Calculated properties

When cubic barium metastannate is calculated with PBE, the energy of formation is -2.17 eV per atom.
We ran SCAN on A7 elemental antimony and found that its volume is 30.0 Å³ per atom. Experiment gives Sb (R-3m) a volume of 29.99 Å³/atom (78 K, diffraction).
When tetragonal TiSiO4 (titanium orthosilicate) (space group I-4, no. 82) is calculated with rigid-ion Morse (force field), the lowest optical phonon at the zone centre (negative if imaginary) is 79.63 cm⁻¹.
We ran PBE+rVV10L on Li3AsO4 (space group I4/mmm) (remark: doubtful: it includes the strain energy of another functional's geometry) and found that its energy of formation is -1.75 eV per atom. Experiment gives Li3AsO4 (orthorhombic, Pmn21) a formation enthalpy of -1623.4 kJ/mol, or -2.1032 eV/atom (298 K).
We ran PBE on NbTiN (space group Pmn21) (on the lattice of HfTiN) and found that its density of states within about 0.2 eV of the Fermi level is 0.632 states/eV per atom.
When hexagonal Fe3Mn (space group P-6m2, no. 187) is calculated with MEAM (force field), the energy relative to the P2/m structure is 19.83 meV/atom.
We ran PBE on trigonal ordered Mg0.25Cd0.25Zn0.5S (space group P3m1, no. 156) (uniaxial strain ε = +0.75% along [11-20]) and found that its mean electron mass is 0.18 electron masses.
We ran r2SCAN on Sr2RuNbO6 (space group P4/mmm) (remark: doubtful) and found that its spin polarisation near the Fermi level is -78.65 %.